Calculated properties

DFT (r2SCAN) run on ZrWO5 (Pm), +1% biaxial strain in the (001) plane finished: V/N = 14 A^3/atom
DFT (PBEsol) run on millerite (nickel sulphide) (R3m), +2% biaxial strain in the (0001) plane finished: out-of-plane strain ε_⊥ for the (0001) orientation = -1.507 %
PBE+D3(BJ) run on W2MoS3Se3 (Cm), +0.8% biaxial strain in the (001) plane finished: lattice parameter a = 12.69 angstrom, b-axis lattice constant = 3.244 angstrom, unit cell dimension c = 9.715 angstrom, D_calc = 7.796 g/cm3, average nearest-neighbor distance = 2.445 angstrom, shortest Se–neighbor distance in the first coordination shell = 2.531 angstrom
DFT (PBE) run on Sc2In2AlN5 (I4mm) finished: V/N = 12 A^3/atom
PET-OMAD-S (machine-learned potential) run on SbGa2P2As (Imm2) (remark: without LO-TO splitting) finished: highest optical phonon frequency at Γ = 375 cm^-1
DFT (PBEsol) run on ScIn2AlO6 (R3), +2.4% biaxial strain in the (0001) plane, other dimensions held finished: strain energy per atom = 18.02 meV per atom, avg. in-plane stress (+ = tension) = 10.39 GPa
PET-MAD-S 1.6 (machine-learned potential) run on wurtzite zinc monoxide (P6_3mc), +2% uniaxial strain along [11-20] finished: lowest optical-branch frequency at the BZ center (negative for an imaginary mode) = 91.61 cm^-1
DFT (PBEsol) run on Fe4Ni3 (Immm) finished: lattice parameter a = 2.477 angstrom, b-axis lattice constant = 3.497 angstrom, unit cell dimension c = 17.54 angstrom, D_calc = 8.730 g/cm3, average nearest-neighbor distance = 2.471 angstrom, shortest Ni–neighbor distance in the first coordination shell = 2.471 angstrom
rev-vdW-DF2 run on Sn3C2Ge (P3m1) finished: enthalpy of formation = 0.7 eV/atom
MACE-MPA-0 (machine-learned potential) run on manganese diboride (P6/mmm), -1.2% biaxial strain in the (11-20) plane (remark: not the ground state) finished: V/N = 7 A^3/atom [experiment: unstrained MnB2 (P6/mmm): volume 7.92 Å³/atom (diffraction)]
PET-OMat-S (machine-learned potential) run on MgMnOSe (Pm) finished: V/N = 16 A^3/atom
DFT (PBEsol) run on In2GaBi3 (Imm2) finished: enthalpy of formation = 0.1 eV/atom
DFT (PBEsol) run on ScZrCo2In (Cmmm), at 2.5 GPa finished: average DOS within approximately ±0.2 eV of the Fermi level = 0.979 states/eV per atom
PET-OMAD-S (machine-learned potential) run on TiWO5 (Pmc2_1), -1% biaxial strain in the (001) plane finished: strain energy per atom = 0.453 meV per atom, avg. in-plane stress (+ = tension) = -0.455 GPa
DFT (r2SCAN) run on In2AlAs3 (Pm), -1.2% uniaxial strain along [100] finished: lattice parameter a = 7.211 angstrom, b-axis lattice constant = 4.231 angstrom, unit cell dimension c = 10.34 angstrom, D_calc = 5.067 g/cm3, average nearest-neighbor distance = 2.530 angstrom, shortest In–neighbor distance in the first coordination shell = 2.587 angstrom
DFT-LDA run on Cr3Se4 (C2/m), spins ferromagnetic (remark: doubtful: it includes the strain energy of another functional's geometry) finished: enthalpy of formation = -0.3 eV/atom
HSE06@PBE run on KLiNb2O6 (R32), at 8 GPa finished: calculated band gap = 3.9 eV
SevenNet-l3i5+D3(BJ) (machine-learned potential) run on CuAlF4 (Cmmm) finished: lowest optical-branch frequency at the BZ center (negative for an imaginary mode) = 26.83 cm^-1
DFT (PBE) run on tantalum(IV) selenide, sheet, -2% biaxial strain in its plane (remark: without LO-TO splitting) finished: highest optical phonon frequency at Γ = 260 cm^-1
DFT-LDA run on Fe2PdNi9 (Cmmm) finished: average DOS within approximately ±0.4 eV of the Fermi level = 1.146 states/eV per atom, spin polarization around the Fermi energy = -43.24 %, highest spin magnetic moment among all atomic sites = 2.707 Bohr magnetons
DFT (PBE) run on vacancy-ordered double perovskite dicesium tin hexaiodide finished: lattice parameter a = 12.05 angstrom, D_calc = 4.353 g/cm3, average nearest-neighbor distance = 3.211 angstrom, shortest I–neighbor distance in the first coordination shell = 2.911 angstrom, largest I–ligand distance in the first coordination shell = 2.911 angstrom [experiment: a = 11.653 Å (powder, diffraction)]
revPBE+D3(BJ) run on CdO (Fm-3m) finished: V/N = 13 A^3/atom [experiment: volume 12.94 Å³/atom (diffraction)]
PET-OMAD-S (machine-learned potential) run on MgAgCu (Imma), +1% uniaxial strain along [010] finished: strain energy per atom = 0.479 meV per atom, tension-positive uniaxial stress = 0.931 GPa
GW (G0W0 from PBE) run on cubic BaTiO3 (Pm-3m) finished: calculated smallest valence-to-conduction band gap at the same k-point = 3.211 eV [experiment: band gap 3.41 eV (thermal gap from high-temperature equilibrium conductivity (above 600 C), conductivity minimum vs PO2)]